DFT results

Formula & Space group & System & Theory & Remark & Maximum zone-center phonon frequency (no LO-TO splitting) [cm⁻¹] & experiment \\
\hline
alpha-nitrogen (N) & - & P = 1 GPa & MACE-MPA-0+D3(BJ) (machine-learned potential) & without LO-TO splitting & 2426 & N2 (Pa-3) at ambient pressure: highest zone-centre phonon 2328 cm⁻¹ (Raman) \\
orthorhombic Mg6InAl & Amm2 & - & HSE06 & without LO-TO splitting & 262 & - \\
Ni2PtMn & P4/mmm & on the lattice of Ni2PtPd & MACE-MPA-0 (machine-learned potential) & without LO-TO splitting & 231 & - \\
rhombohedral HgSnF6 & R-3 & - & PBEsol & without LO-TO splitting & 567 & - \\
Ba2Ga & I4/mcm & - & r2SCAN & without LO-TO splitting & 105 & - \\
BaCa2O3 & Immm & on the lattice of BaSr2O3 & HSE06 & without LO-TO splitting & 336 & - \\
tetragonal Hf2RuPd & P4/mmm & - & PET-OMat-S (machine-learned potential) & without LO-TO splitting & 166 & - \\
chalcopyrite CuInSe2 & I-42d & at 1 GPa & r2SCAN & without LO-TO splitting & 216 & CuInSe2 (I-42d) at ambient pressure: highest zone-centre phonon 212 cm⁻¹ (unpolarised far-infrared reflectivity) \\
triclinic Zn6S2TeSe3 & P1 & under uniaxial strain of +1.5% in the [001] direction & PBEsol & without LO-TO splitting & 308 & - \\
rhombohedral RbAu3Si & R3m & +1.5% (11-20) biaxial strain, out-of-plane dimension fixed & r2SCAN & without LO-TO splitting & 295 & - \\
chalcopyrite copper indium sulfide & I-42d & - & HSE06 & without LO-TO splitting & 327 & highest zone-centre phonon 328 cm⁻¹ (infrared spectroscopy) \\
cubic TiCuZnIn & F-43m & - & PBEsol & without LO-TO splitting & 209 & - \\
tetragonal GeSi5 & I-4m2 & P = 2 GPa & PBEsol & without LO-TO splitting & 507 & - \\
orthorhombic In4AsSb3 & Pmm2 & +2% biaxial strain parallel to (001) & r2SCAN & doubtful: differences from other cells or methods may come from unequal k-meshes, smearings or other settings; without LO-TO splitting & 197 & - \\
stannite Cu2CdSnS4 & I-42m & - & HSE06 & without LO-TO splitting & 356 & - \\
cubic W6MoSn & Pm-3 & - & HSE06 & without LO-TO splitting & 238 & - \\
tetragonal CSi2 & I-4m2 & - & PBEsol & without LO-TO splitting & 732 & - \\
trigonal BaInO6I & P312 & - & PET-MAD-S 1.6 (machine-learned potential) & without LO-TO splitting & 687 & - \\
Co3Ni & Pm-3m & at 4.5 GPa & r2SCAN & without LO-TO splitting & 272 & - \\
TlLiZn3O4 & Cm & - & PBEsol & without LO-TO splitting & 605 & - \\
cubic Cr2Pt & Fd-3m & - & optPBE-vdW & without LO-TO splitting & 272 & - \\
cubic Hf2FeCu & Fm-3m & - & PBEsol & without LO-TO splitting & 177 & - \\
monoclinic Sn3SiGe4 & Cm & P = 1.5 GPa & PET-OMAD-S (machine-learned potential) & without LO-TO splitting & 338 & - \\
tetragonal BeCu2Cl4 & I-42m & P = 16 GPa & GFN1-xTB (tight binding) & doubtful: it relaxed to a cell whose proportions differ from the given one's by over 8%; without LO-TO splitting & 656 & - \\